Compound  Symmetry  Case  Method  Result  experimental value
NaAlS₂  I4̄2d  (211) surface  r2SCAN+rVV10  surface formation energy 0.76 J m⁻²  -
NaSbF6  Fm-3m  -  r²SCAN  atomic volume 18.0 Å^3/atom  volume = 17.13 Å³/atom (diffraction)
Li₂SbSe₃  P1̄  (011̄) surface  r²SCAN  surface formation energy 0.20 J m⁻²  -
CoH₆C₄O₆  P2₁/c  -  r2SCAN+rVV10  shear modulus 16 GPa; tensile modulus 35 GPa  -
lead silicofluoride  R3̄m  -  r²SCAN  shear modulus 27 GPa; tensile modulus 72 GPa  -
Fe₃Al₂Si₃  P1̄  (011) surface, no spin  r²SCAN  surface formation energy 2.11 J m⁻²  -
SrV₂H₆  P6/mmm  -  r²SCAN  atomic volume 10.4 Å^3/atom  -
VCr₂C₂  Cmcm  -  r2SCAN+DMFT at 600 K with a fixed double counting  magnetic-ion share of the DMFT DOS at the gap edge where that share is smaller (0 if gapless or if a wide band sets the gap) 0.00 %  -
Ca₂GaSbN₄  P2₁  -  r²SCAN  ΔEf -0.64 eV per atom  -
Mg₅Se₄S  Immm  -  r2SCAN+rVV10  compression modulus 70 GPa  -
CaNi4P3  P4/mmm  (103) surface, no spin  r²SCAN  surface formation energy 1.10 J m⁻²  -
Sc₂Ti₂O₇  Fd3̄m  -  G0W0 from r2SCAN  theoretical minimum direct gap minus fundamental gap from G0W0, excluding exciton binding 0.04 eV  -